Computed values

compound; symmetry; system; functional; isotropic aggregate VP [km s⁻¹]; polycrystalline shear wave velocity [km s⁻¹]; θD from the mean sound velocity [K]; measured
L21 NbRu2Al; -; -; PET-OMAD-S (machine-learned potential); 6.532; 3.674; 500.8; -
K3AuO; Pm-3m; -0.5% biaxial strain in the (001) plane; DFT-PBEsol; 3.146; 1.810; 197.6; -
NaI (sodium iodide); Fm-3m; -; DFT-PBE; 2.728; 1.535; 155.9; longitudinal speed of sound = 2.72 km/s (298 K), transverse speed of sound = 1.518 km/s (NaCl structure, polycrystal, derived from elastic constants and density, VRH average), Debye temperature = 156.1 K (NaCl structure, from elastic constants)
Rh (metallic rhodium); Fm-3m; 15 GPa; PET-OMAD-S (machine-learned potential); 7.115; 4.033; 569.9; Rh (Fm-3m) at ambient pressure: longitudinal speed of sound = 6 km/s (polycrystal), transverse speed of sound = 3470 m/s, Debye temperature = 480 K (low-temperature value)